According to DFT (PBEsol), LiYbCd (space group P-6m2) (-3% uniaxial strain along [11-20]) has a mean atomic volume of 24 Å³/atom. According to DFT (PBEsol), Ni₃AuIn₂ (space group P6/mmm) has an incompressibility of 129 GPa. At the BEEF-vdW level, C₈H₈OSe₂ (space group P1̄) (pressurized to 1 GPa) shows a hole conductivity effective mass (directional harmonic mean) of 2.264 mₑ. According to DFT (PBEsol), NiAgPd₂In₂ (space group P3m1) has a mean atomic volume of 16 Å³/atom. According to LAK, Pt4Te (space group P-421c) (remark: doubtful: it includes the strain energy of another functional's geometry) has an E_f of 0.0 eV atom⁻¹. According to DFT (PBEsol), Ba2PbZr2O7 (space group I4/mmm) (at 10 GPa) has a mean atomic volume of 15 Å³/atom. At the DFT (PBEsol) level, Ni3GeSe4 (space group Pc) shows an E_f of -0.2 eV atom⁻¹. According to optPBE-vdW, Y8CoAg2 (space group C2/m) (+1.5% uniaxial strain along [001]) has a theoretical E_gap of 0.0 eV. According to DFT (PBEsol), Co10NiPtAl4 (space group Imm2) (-4.5% uniaxial strain along [100], other dimensions held) has a nearest-neighbor distance averaged over all atoms of 2.373 angstrom, a shortest bond length from Ni to its first coordination sphere of 2.396 angstrom and a first-shell Ni bond distance (max.) of 2.522 angstrom. At the r2SCAN meta-GGA level, C₃H₆MoN₂O₆ (space group P2₁/m) (pressurized to 4.5 GPa) shows a theoretical E_gap of 2.7 eV. According to AM05, Pb2RuTaO6 (space group P4/mmm) (-2% biaxial strain in the (110) plane) has a total magnetic moment per atom of 0.1 μB per atom. According to HSE06 hybrid DFT, Sb₂S₂Se (space group Immm) has a theoretical min. direct gap of 0.334 eV. In the lab, Sb2S2Se (alloy, Pnma) shows a band gap of 1.42 eV (film, optical transmission). According to r2SCAN meta-GGA, BaTiS4 (space group C2/c) (-2% biaxial strain in the (100) plane) (remark: doubtful) has an average electron effective mass of 2.41 mₑ. At the PET-OMAD-S (machine-learned potential) level, Sc₄CSeS₂ (space group Imma) (Imma site ordering, fraction of unlike pairs = 46%) shows a mean atomic volume of 17 Å³/atom. At the r2SCAN meta-GGA level, Y₄Ag₂ZnGa (space group R3̄m) (shear strain of +1.12% between the [11̄00] and [112̄0] directions) shows an average DOS within approximately ±0.2 eV of the Fermi level of 0.643 states/eV per atom, a ΔE vs. the undeformed cell of 0.303 meV atom⁻¹ and a τ of 0.374 GPa. At the AM05 level, PdCu (space group R3̄m) (remark: doubtful: it includes the strain energy of another functional's geometry) shows a relative energy E_rel vs. the CsCl-type polymorph of 25.57 meV atom⁻¹. According to DFT-LDA, Cd2Pb4I11Br (space group Pm) has a hole conductivity effective mass (directional harmonic mean) of 0.729 mₑ. At the r2SCAN meta-GGA level, bcc Cs shows a mean atomic volume of 123 Å³/atom. When it is measured, the volume is 111.66 Å³/atom (78 K, diffraction). According to MACE-MPA-0 (machine-learned potential), Co3Ni (space group R-3m) (+1.5% biaxial strain in the (0001) plane) has a ΔE vs. the undeformed cell of 6.273 meV atom⁻¹ and an avg. in-plane stress (+ = tension) of 5.882 GPa. At the DFT (PBEsol) level, Cs2UO2Cl4 (space group C2/m) shows a static dielectric constant ε_0 of 7. At the HSE06+D3 level, C3H3BrO2 (space group Cmc21) (at 2 GPa) shows a cell length a of 6.001 angstrom, a lattice constant b of 10.30 angstrom, a length of lattice vector c of 6.339 angstrom, a theoretical density of 2.559 g/cm³, a nearest-neighbor distance averaged over all atoms of 1.205 angstrom and a shortest bond length from H to its first coordination sphere of 1.012 angstrom. Measurements on C3H3BrO2 (Cmc21) find a = 6.503, b = 10.85, c = 6.429 Å (291 K, diffraction, on the paper's own axes). At the DFT-LDA level, CO₂ (space group Pbcn) shows a mean atomic volume of 13 Å³/atom. As measured, CO2 (Pa-3) has a volume of 14.82 Å³/atom (150 K, diffraction). According to r2SCAN meta-GGA, Cr₃NbHf₂N₆ (space group P3m1) (pressurized to 7.5 GPa) has an average DOS within approximately ±0.4 eV of the Fermi level of 0.231 states/eV per atom, a spin polarisation in the vicinity of the Fermi level of -22.80 % and a maximum site-projected spin moment of 2.469 μB. At the PET-OMat-S (machine-learned potential) level, InAlAs₂ (space group P3m1) shows a mean atomic volume of 26 Å³/atom. At the HSE06+D3(BJ) level, TaMo₃S₂Se₄Te₂ (space group P3m1) (remark: doubtful: it includes the strain energy of another functional's geometry) shows an E_f of -0.7 eV atom⁻¹. At the vdW-DF-C09 level, Co₂NiPd (space group P2₁/m) shows an average DOS within approximately ±0.2 eV of the Fermi level of 1.132 states/eV per atom, a spin polarisation in the vicinity of the Fermi level of -73.80 % and a maximum site-projected spin moment of 1.721 μB. At the MACE-MPA-0 (machine-learned potential) level, CrV₂NbN₄ (space group C2/m) shows an incompressibility of 161 GPa. According to r2SCAN meta-GGA, ZrTi₃Pd₄In₂Sb₂ (space group C2) has a hole conductivity effective mass (directional harmonic mean) of 0.861 mₑ. According to DFT-LDA, Rh₂Pd₃ (space group R3̄m) (pressurized to 8 GPa) has an average DOS within approximately ±0.2 eV of the Fermi level of 1.672 states/eV per atom. According to HSE06 hybrid DFT, Cd₂La₃YO₈ (space group Amm2) has a theoretical E_gap of 2.0 eV. According to HSE06 hybrid DFT, NiAg2 (space group C2/m) (at 16 GPa) (remark: doubtful: the cell isn't fully relaxed) has a mean atomic volume of 14 Å³/atom. At the MS-PBEl level, Ba3NbO5 (space group Immm) shows an average DOS within approximately ±0.2 eV of the Fermi level of 0.458 states/eV per atom.